HfZrN2 (R-3m) by DFT (LDA) => average volume per atom 11.4 Å³ per atom
MgGdPtGe2 (I-4m2) by DFT-HSE06 => average volume per atom 18.8 Å³ per atom
SnBa4SiS8 (#6) by MS1 => average volume per atom 29.4 Å³ per atom
wurtzite BeO (#186) by TM => average volume per atom 6.9 Å³ per atom; vs experiment: volume = 6.90 Å³/atom (diffraction)